Computed values

formula & symmetry & functional & ΔE$_{f}$ [eV/atom] & experiment \\
\hline
tungsten(IV) oxide & P2$_{1}$/c & r2SCAN+U & -1.84 & formation enthalpy -589.6 kJ/mol (298 K, Kubaschewski thermochemical tables) \\
2H-WS2 & P63/mmc & r2SCAN+rVV10 & -0.92 & formation enthalpy -62 kcal/mol (298 K) \\
K$_{3}$Ba$_{70}$(BO$_{3}$)$_{24}$P$_{23}$ & C2/m & r2SCAN & -2.46 & - \\
LiAlSnSiN$_{4}$ & P2$_{1}$/c & r2SCAN & -0.96 & - \\
MgAl$_{2}$Si$_{10}$O$_{24}$ & P1 & PBEsol & -2.81 & - \\
GaGe11F24 & P1 & r2SCAN+D4 & -2.20 & - \\
W$_{3}$Ir$_{2}$Pt$_{3}$ & Amm2 & r2SCAN & -0.25 & - \\
Ca$_{2}$Ta$_{5}$C$_{6}$ & R-3m & r2SCAN & -0.50 & - \\
In4Se5 & Cmcm & r2SCAN+rVV10 & -0.61 & - \\
Y$_{7}$Co$_{6}$Al$_{5}$ & Pmc2$_{1}$ & r2SCAN & -0.28 & - \\
K$_{3}$NaSn$_{2}$S$_{6}$ & C2/m & r2SCAN+rVV10 & -1.08 & - \\
Sr$_{2}$ThIr$_{8}$PbGe$_{6}$Si$_{2}$ & P4/mmm & PBEsol & -0.63 & - \\
palladium difluoride & Pa-3 & r2SCAN0 & -1.68 & formation enthalpy -495 kJ/mol (cubic (fluorite-type)) \\
Sc$_{2}$TiB$_{5}$ & Cmcm & r2SCAN & -0.88 & - \\
Ba$_{4}$Fe$_{2}$Hf$_{2}$O$_{11}$ & P4/mmm & r2SCAN & -2.99 & - \\
Y$_{2}$V$_{2}$Si$_{3}$O$_{12}$ & I4$_{1}$/acd & r2SCAN+U & -3.21 & - \\